Calculated properties

tetragonal In2AlP3 (space group I-4m2), keeping the In2AlAs3 lattice by PBE => mean distance to the nearest neighbour 2.586 Å, mean distance from the P site to its 4 nearest neighbours 2.613 Å
monoclinic ordered Hf0.25Ti0.75O2 (space group C2/m) by PBE (remark: doubtful) => electron effective mass 0.97 m_e
orthorhombic W2VCrN4 (space group Pmm2), +2% strain applied along the [100] axis by PBE => density of states within about 0.4 eV of the Fermi level 0.557 states/eV per atom, energy relative to the unstrained cell 5.554 meV/atom, uniaxial stress, positive in tension 9.337 GPa
wurtzite GaP (space group P63mc) by PBEsol => calculated band gap 1.3 eV [experimental value: GaP (wurtzite, P63mc): band gap = 2.13 eV (nanostructure, 4 K)]
zinc-blende GaN (space group F-43m), -1.2% biaxial strain in the (110) plane by PW91 (remark: without LO-TO splitting) => highest zone-center phonon 578 cm-1 [experimental value: unstrained GaN (F-43m): highest zone-centre phonon = 552 cm⁻¹]
AlB2-type YB2 (space group P6/mmm) by PBEsol => density of states within about 0.2 eV of the Fermi level 0.330 states/eV per atom, mean Fermi velocity 6.008 10⁵ m/s, shear modulus (Hill average) 161.0 GPa, Young's modulus (Hill average) 368.7 GPa, elastic constant C11 382.3 GPa, elastic constant C12 47.22 GPa
tetragonal HfZrNb2O8 (space group P-4m2), (001) plane strained biaxially by -1% by PBE => lattice constant a 3.550 Å, lattice constant c 10.38 Å, density 7.409 g/cm³, mean distance to the nearest neighbour 2.044 Å, shortest distance from Zr to its first shell of neighbours 2.063 Å, longest distance from Zr to its first shell of neighbours 2.063 Å
orthorhombic V2GeO (space group Cmmm) by LDA => density of states within about 0.2 eV of the Fermi level 0.734 states/eV per atom
monoclinic Ti3O5 (space group C2/m), (100) plane strained biaxially by +0.5% by r2SCAN => density of states within about 0.4 eV of the Fermi level 0.388 states/eV per atom, energy relative to the unstrained cell 0.471 meV/atom, mean in-plane stress, positive in tension 1.671 GPa
rock salt MgS (space group Fm-3m), -0.5% strain applied along the [001] axis by PBEsol => density 2.704 g/cm³, mean distance to the nearest neighbour 2.576 Å, shortest distance from S to its first shell of neighbours 2.576 Å, longest distance from S to its first shell of neighbours 2.592 Å, mean transverse strain 0.107 % [experimental value: unstrained MgS (cubic, Fm-3m): density = 2.68 g/cm³ (298 K)]
rhombohedral HfMoCSi (space group R3m) by LDA => density of states within about 0.2 eV of the Fermi level 0.444 states/eV per atom, mean Fermi velocity 3.602 10⁵ m/s
Sc3W3Sb2 (space group Amm2), at 2 GPa by r2SCAN => density of states within about 0.2 eV of the Fermi level 0.748 states/eV per atom
orthorhombic BO2N (space group Pmm2), keeping the BC2N lattice by LDA => density of states within about 0.2 eV of the Fermi level 0.194 states/eV per atom, mean Fermi velocity 3.268 10⁵ m/s
InTe (space group P63/mmc), -3.6% biaxial strain in the (0001) plane by PBEsol+D3(BJ) => calculated smallest direct gap 1.031 eV [experimental value: InTe (P63/mmc): band gap = 2.1 eV (film, 1 layer, scanning tunnelling spectroscopy)]
cubic CaCl2 (space group Fm-3m) by GW (G0W0 from PBE) => calculated smallest direct gap 7.835 eV [experimental value: CaCl2 (Pnnm): band gap = 10.5 eV (single crystal, XPS and quantum yield)]
rhombohedral Co3NiSi4 (space group R3), at 12 GPa by PBE => volume 10 Å³/atom
tetragonal ordered Mg0.5Zn0.5O (space group P4/mmm), (100) plane strained biaxially by -0.75% by PBE => volume 10 Å³/atom
trigonal Cd2HgZnS4 (space group P3m1) by Stillinger-Weber (force field) => elastic constant C44 31.18 GPa, Poisson's ratio (Hill average) 0.291, longitudinal speed of sound in a polycrystal 4.706 km/s, transverse speed of sound in a polycrystal 2.554 km/s, elastic Debye temperature 296.2 K
CuH (space group P63mc), -1% biaxial strain in the (10-10) plane by CHGNet 0.3.0 (machine-learned potential) (remark: without LO-TO splitting) => highest zone-center phonon 1106 cm-1
tetragonal W2Si3C5 (space group I-4m2) by LDA => volume 11 Å³/atom
defect chalcopyrite ZnGa2S4, +1% strain along [100], no Poisson relaxation by PBEsol => hole mass (harmonic mean over directions) 0.568 m_e, energy relative to the unstrained cell 0.295 meV/atom, uniaxial stress, positive in tension 0.704 GPa
orthorhombic Mo2Ru3Ag3 (space group Amm2), applied [001]–[010] shear of +1.8% by PBEsol => density of states within about 0.2 eV of the Fermi level 0.675 states/eV per atom, energy relative to the unstrained cell 1.233 meV/atom, shear stress 1.452 GPa
monoclinic TiSn3S4Se4 (space group C2/m) by r2SCAN => lattice constant a 12.61 Å, lattice constant b 7.694 Å, lattice constant c 7.323 Å, density 4.760 g/cm³, mean distance to the nearest neighbour 2.561 Å, β of the conventional cell 123.6 °
CoTiO2Br2, 2D sheet, uniaxially strained in-plane by +1%, normal to a shortest lattice vector by LDA (remark: doubtful) => work function 5.5 eV
orthorhombic SnSeO5 (space group Pnma) by PBEsol (remark: doubtful: it includes the strain energy of another functional's geometry) => formation energy -0.9 eV/atom
ZrPtCo2Si4 (space group Pm), at 8 GPa by r2SCAN => density of states within about 0.2 eV of the Fermi level 0.387 states/eV per atom
LiNbO3-type TiFeO3, +0.8% strain applied along the [0001] axis by PBE => volume 10 Å³/atom [experimental value: unstrained TiFeO3 (R-3): volume = 10.53 Å³/atom (diffraction)]
trigonal TiOsAs (space group P31m) by PBEsol => density 11.59 g/cm³, mean distance to the nearest neighbour 2.525 Å, lattice constant a 6.393 Å, mean distance from the As site to its 9 nearest neighbours 2.592 Å
CdPbSe2 (space group P3m1), on the lattice of CdHgSe2 by PBEsol => density of states within about 0.2 eV of the Fermi level 0.027 states/eV per atom
NiAs-type TiAs, (0001) plane strained biaxially by +0.8% by PBEsol => density of states within about 0.2 eV of the Fermi level 0.787 states/eV per atom, mean Fermi velocity 3.028 10⁵ m/s, energy relative to the unstrained cell 0.475 meV/atom, mean in-plane stress, positive in tension 1.173 GPa
tetragonal LaAgTa2O7 (space group I-4m2), -3% strain along [110], no Poisson relaxation by PET-OMat-S (machine-learned potential) => energy relative to the unstrained cell 8.953 meV/atom, uniaxial stress, positive in tension -6.470 GPa
TiPtSi (space group Pnma) by r2SCAN => volume 15 Å³/atom